DFT results

At the HSE06 level, W2TaVC4 (R-3m) shows a calculated E_gap of 0.00 eV.

At the LDA level, Al5 Rh4 Ru1 (P4/m, No. 83) (remark: doubtful: it includes the strain energy of another functional's geometry) shows a formation enthalpy of -1.03 eV/atom.

According to CAM-B3LYP, Ba1 Mg1 O8 Si2 Sr2 (P-3m1, No. 164) has a mean atomic volume of 13.2 Å^3/atom.

At the BEEF-vdW level, Ta8Al (I4/mmm) shows an average DOS within approximately ±0.2 eV of the Fermi level of 1.052 states/eV per atom.

According to r²SCAN, TaNb2Mo3 (P4/mmm) has a formation enthalpy of -0.16 eV/atom.

According to r²SCAN, Hf2ZrTa3Cr6 (Cmmm) has a mean atomic volume of 16.1 Å^3/atom.

At the PBEsol level, HfNi4 (I4/m) shows a mean atomic volume of 12.2 Å^3/atom.

At the SCAN level, Pb2GeSi5 (P3m1) shows a formation enthalpy of 0.36 eV/atom.

According to TM, NbZrTa2Si2 (I4mm) has an average DOS within approximately ±0.2 eV of the Fermi level of 0.364 states/eV per atom.

At the PBEsol level, CsAgPo (P4/nmm) shows a mean atomic volume of 36.4 Å^3/atom.

According to MACE-MPA-0 (machine-learned potential), corundum vanadium sesquioxide (-3% isotropic strain within the (10-10) plane) has a mean atomic volume of 10.4 Å^3/atom. As measured, unstrained V2O3 (R-3c) has a volume of 9.88 Å³/atom (diffraction).

According to LDA, Al1 Hf1 Ir1 Mg1 (F-43m, No. 216) has a mean atomic volume of 15.7 Å^3/atom.

According to OFR2, RuSi2 (Fm-3m) has a mean atomic volume of 14.9 Å^3/atom.

According to r²SCAN, Ag1 Ca10 Cu1 (I4/mmm, No. 139) (+1.2% isotropic strain within the (110) plane) has a mean atomic volume of 36.8 Å^3/atom.

According to PBEsol0, Ag2 Ge1 Pb1 S2 Se2 (C2, No. 5) has a calculated E_gap of 2.07 eV.

At the MACE-MPA-0 (machine-learned potential) level, Sc2PSb (P4/mmm) shows a VRH shear modulus G of 48.48 GPa, a Hill Young's modulus E_H of 119.7 GPa, a c11 of 133.4 GPa, a c12 of 64.15 GPa, a c13 of 26.37 GPa and a c33 of 177.1 GPa.

At the B3PW91 level, Al1 Cd2 Cu1 S4 (I-4, No. 82) shows a calculated E_gap of 2.49 eV.

At the LDA level, Ga3 Se2 Te1 (Cm, No. 8) shows a calculated E_gap of 0.57 eV.

At the r²SCAN level, Al1 Cu1 (P6/mmm, No. 191) (same cell size and shape as NiAl) shows a mean nearest-neighbour (NN) spacing of 2.441 Å and an average nearest-neighbor distance at the 10-coordinate Cu site of 2.444 Å.

According to r²SCAN, Cl4 F2 Rb2 Sn1 (C2/m, No. 12) has a m_e* of 0.73 m0.

At the PBEsol level, Co3 Ge2 Sn2 (Immm, No. 71) shows a lowest q = 0 optical phonon frequency ν_opt (minus sign if imaginary) of -76.49 cm^-1.

At the r²SCAN level, Al3 Co2 Ta1 (Cmmm, No. 65) shows a lowest q = 0 optical phonon frequency ν_opt (minus sign if imaginary) of 81.66 cm^-1.

According to r²SCAN, As3 Ga5 P2 (Imm2, No. 44) has a formation enthalpy of -0.48 eV/atom.

At the TASK level, Na1 Pt2 S3 (R-3m, No. 166) shows a m_e* of 0.52 m0.

According to PET-OMAD-S (machine-learned potential), Ru3 Ta1 Ti2 (P4/mmm, No. 123) has a mean atomic volume of 14.6 Å^3/atom.

According to r²SCAN, Cd1 O3 Sr2 (Imm2, No. 44) (+2.4% isotropic strain within the (001) plane) has an energy difference ΔE with respect to the unstrained lattice of 10.42 meV atom⁻¹ and a mean in-plane normal stress in the tension-positive convention of 4.284 GPa.

According to HSE06, Co2 Ga1 Mg3 (P4/mmm, No. 123) (remark: doubtful: it relaxed to a cell whose proportions differ from the given one's by over 8%) has a lowest q = 0 optical phonon frequency ν_opt (minus sign if imaginary) of 97.55 cm^-1.

At the r2SCAN+rVV10 level, Pt1 Sb1 Sn1 (Pmn21, No. 31) shows an average DOS within approximately ±0.2 eV of the Fermi level of 0.297 states/eV per atom.

According to PET-OMAD-S+D3(BJ) (machine-learned potential), As1 S1 Y1 Zn1 (R-3m, No. 166) (same cell size and shape as YZnPS) (remark: without LO-TO splitting) has a top zone-centre optical mode of 305 cm^-1.

According to rVV10, L1₂-ordered Pt3Ag ([001] axis strained uniaxially by -1.6%) has a lowest q = 0 optical phonon frequency ν_opt (minus sign if imaginary) of 109.7 cm^-1.

According to MS-PBEl, Pd4AlGa3 (Im-3m) has an average DOS within approximately ±0.4 eV of the Fermi level of 0.340 states/eV per atom.

At the DD-RSH-CAM level, MgCdS2 (I-42d) shows a calculated E_gap of 3.96 eV.